DFT results

cubic B6 Y1 in Pm-3m
functional: LDA
elastic constant C33: 494 GPa
elastic constant C44: 35.0 GPa
elastic constant C66: 35.0 GPa

orthorhombic Cd1 Cs2 Ge3 Se8 in P2_12_12_1
functional: r2SCAN
lattice constant a: 7.789 Å
lattice constant b: 13.163 Å
lattice constant c: 18.028 Å
observed: a = 7.705, b = 12.682, c = 17.821 Å (293 K, diffraction, on the paper's own axes)

triclinic Ag1 Bi1 P2 S6 in P-1
functional: revPBE
remark: it relaxed far from the starting structure
lattice constant a: 6.640 Å
lattice constant b: 9.553 Å
lattice constant c: 11.257 Å
cell angle α: 109.78 degrees
cell angle β: 88.71 degrees
cell angle γ: 96.48 degrees
observed: a = 6.383, b = 7.144, c = 9.537 Å (single crystal, 298 K, single-crystal X-ray diffraction, on the paper's own axes)

InF3 in R-3c, on the r2SCAN structure
functional: QSGW with the vertex
calculated least direct gap: 9.88 eV
observed: band gap = 8.2 eV

chalcopyrite CuAlS2 in I-42d
functional: revPBE+D3
isotropic shear modulus: 33.6 GPa
isotropic Young's modulus: 89.9 GPa
isotropic Poisson's ratio: 0.337
elastic constant C11: 118 GPa
elastic constant C12: 76.5 GPa
elastic constant C13: 79.8 GPa

rock-salt ScN in Fm-3m
functional: LAK
volume: 11.6 Å³ per atom
observed: volume = 11.39 Å³/atom (diffraction)

tetragonal Ge2 Na2 Se6 Zn1 in I4/mcm
functional: HSE06+D3
lattice constant a: 7.574 Å
lattice constant c: 18.552 Å
observed: a = 7.757, c = 18.734 Å (293 K, diffraction)

orthorhombic Cl3 Hg1 Tl1 in Pnma
functional: HSE06
calculated band gap: 4.08 eV
observed: band gap = 2.74 eV (single crystal, 292 K, optical absorption edge)

Cd2Re2O7 in Fd-3m
functional: RPBE
volume: 12.9 Å³ per atom
observed: volume = 12.13 Å³/atom (diffraction)

cubic B6 Eu1 in Pm-3m
functional: vdW-DF3-opt2
elastic constant C33: 448 GPa
elastic constant C44: 65.1 GPa
elastic constant C66: 65.1 GPa
observed: C44 = 60 GPa (single crystal, 200 K, ultrasonic)

monoclinic Nb1 O4 Sm1 in C2/c
functional: PBE
electronic permittivity: 4.69

wurtz-stannite AgCd2GaS4
functional: BEEF-vdW
calculated least direct gap: 1.12 eV
observed: band gap = 2.28 eV (single crystal, 297 K, optical absorption edge)

orthorhombic Cs1 Gd1 Hg1 Se3 in Cmcm
functional: rev-vdW-DF2
volume: 31.4 Å³ per atom
observed: volume = 31.44 Å³/atom (153 K, diffraction)

orthorhombic Rb1 Sb1 in P2_12_12_1
functional: HSEsol
calculated band gap: 1.10 eV
observed: band gap = 0.88 eV

CaMn2O4 in Pbcm
functional: HSEsol
Debye temperature: 632 K

orthorhombic N6 Sr1 in Fddd
functional: r2SCAN+D4
lattice constant a: 6.120 Å
lattice constant b: 11.584 Å
lattice constant c: 11.802 Å
observed: a = 6.12, b = 11.546, c = 11.826 Å (single crystal, single-crystal X-ray diffraction, on the paper's own axes)

BaSO4 in Pnma, on the r2SCAN structure
functional: RPA
cohesive energy: 4.83 eV per atom
observed: cohesive energy = 2929 kJ/mol (298.15 K, enthalpy of atomisation at 298 K)

sillenite-type Bi12SiO20, structure relaxed at the r²SCAN level
functional: G₀W₀@HSE06
calculated band gap: 4.15 eV
observed: band gap = 3.2 eV (single crystal)

tetragonal Ca2 O7 Si2 Zn1 in P-42_1m
functional: LDA
electronic permittivity: 3.12

monoclinic O4 W1 Zn1 in P2/c, structure relaxed at the r²SCAN level
functional: r2SCANh
calculated least direct gap: 4.18 eV

K4Ge(P2S6)2 in C2/c, on the r2SCAN+rVV10 structure
functional: G₀W₀@r2SCAN
calculated band gap: 3.95 eV
observed: K4Ge(P2S6)2 (monoclinic): band gap = 3.0 eV (single crystal)

tetragonal TlInTe2
functional: AM05
calculated band gap: 0.35 eV
observed: band gap = 0.86 eV (indirect)

monoclinic In6 S7 in P2_1/m
functional: PBEsol
lattice constant a: 9.054 Å
lattice constant b: 3.875 Å
lattice constant c: 17.086 Å
cell angle β: 101.76 degrees
observed: a = 9.088 Å (on the paper's own axes)

perovskite SmScO3
functional: AM05
elastic constant C33: 288 GPa
elastic constant C44: 83.6 GPa
elastic constant C66: 103 GPa